Formula, Space group, System, Functional, Volume per atom [Å3/atom], experimental value
tin dioxide, P6_222, -, PET-MAD-S 1.6+D3(BJ) (machine-learned potential), 22.4, SnO2 (P42/mnm): volume = 11.92 Å³/atom (diffraction)
CrZrF6, Fm-3m, -, RPBE, 18.1, -
Ag2Hg, I4/mmm, -, PBE, 19.5, -
K2TaSbO6, P4/mmm, +1% uniaxial strain along [110], SevenNet-0 (machine-learned potential), 13.2, -
NaBa4Bi3O, I4/mcm, -, PBEsol, 35.7, -
YAlS3, R-3c, at 2.5 GPa, PW91, 19.1, -
Ga3Al2Sb5, R3m, at 3 GPa, PET-OMat-S+D3(BJ) (machine-learned potential), 27.5, -
WMoO6, P21, -, PBE, 14.2, -
Cd3ZnSe4, Cm, -2% biaxial strain in the (010) plane, PBEsol, 26.2, -
B1 yttrium nitride, -, -1.6% uniaxial strain along [110], RPBE, 14.9, unstrained YN (Fm-3m): volume = 14.50 Å³/atom (diffraction)
HfTa, Cmmm, -, MS2, 19.1, -
Pb2ZnTe3, P-3m1, -, vdW-DF-cx, 30.6, -